Cu (Fm-3m) was studied in GFN1-xTB (tight binding), where its longitudinal sound velocity v_l (polycrystalline) equals 3.578 km/s, its isotropic aggregate V_S equals 1.563 km/s and its Debye temperature (elastic) equals 218.2 K. In the lab, it shows a longitudinal speed of sound of 4.76 km/s (293 K, ultrasonic), a transverse speed of sound of 2.33 km/s (293 K, ultrasonic) and a Debye temperature of 315 K (3-layer polytype, calorimetric, Debye curve matched to heat capacity at half of 3R). CsBi2 (Fd-3m) was studied in PET-OMAD-S (machine-learned potential), where its longitudinal sound velocity v_l (polycrystalline) equals 2.420 km/s, its isotropic aggregate V_S equals 1.295 km/s and its Debye temperature (elastic) equals 129.2 K. Measurements on CsBi2 (Fd-3m) find a Debye temperature of 123 K (single crystal, calorimetric, low-temperature specific heat). Within PBEsol, PbSe (Fm-3m) (on the lattice of PbS) is found to have a longitudinal sound velocity v_l (polycrystalline) of 3.750 km/s, an isotropic aggregate V_S of 1.974 km/s and a Debye temperature (elastic) of 222.7 K. When unstrained PbSe (Fm-3m) is measured, the longitudinal speed of sound is 3200 m/s (300 K, ultrasonic pulse-echo), the transverse speed of sound is 1750 m/s (300 K, ultrasonic pulse-echo) and the Debye temperature is 138 K (200 K, calorimetric). full-Heusler TaFe2Al (Fm-3m) was studied in MACE-MPA-0 (machine-learned potential), where its longitudinal sound velocity v_l (polycrystalline) equals 6.373 km/s, its isotropic aggregate V_S equals 3.466 km/s and its Debye temperature (elastic) equals 490.5 K. AuCu3-type YIn3 (Pm-3m) was studied in PET-OMAD-S (machine-learned potential), where its longitudinal sound velocity v_l (polycrystalline) equals 3.624 km/s, its isotropic aggregate V_S equals 1.980 km/s and its Debye temperature (elastic) equals 228.7 K. AgNi2Te4 (Fd-3m) was studied in PET-OMat-S (machine-learned potential), where its longitudinal sound velocity v_l (polycrystalline) equals 3.498 km/s, its isotropic aggregate V_S equals 1.647 km/s and its Debye temperature (elastic) equals 189.6 K. Within PBEsol, In3As2Sb (P3m1) (remark: doubtful: the k-mesh, or the interpolation on it, may be too coarse) is found to have a longitudinal sound velocity v_l (polycrystalline) of 3.729 km/s, an isotropic aggregate V_S of 1.930 km/s and a Debye temperature (elastic) of 206.3 K. L12 Fe3Pt (Pm-3m) was studied in PET-OMat-S (machine-learned potential), where its longitudinal sound velocity v_l (polycrystalline) equals 4.002 km/s, its isotropic aggregate V_S equals 1.825 km/s and its Debye temperature (elastic) equals 260.1 K.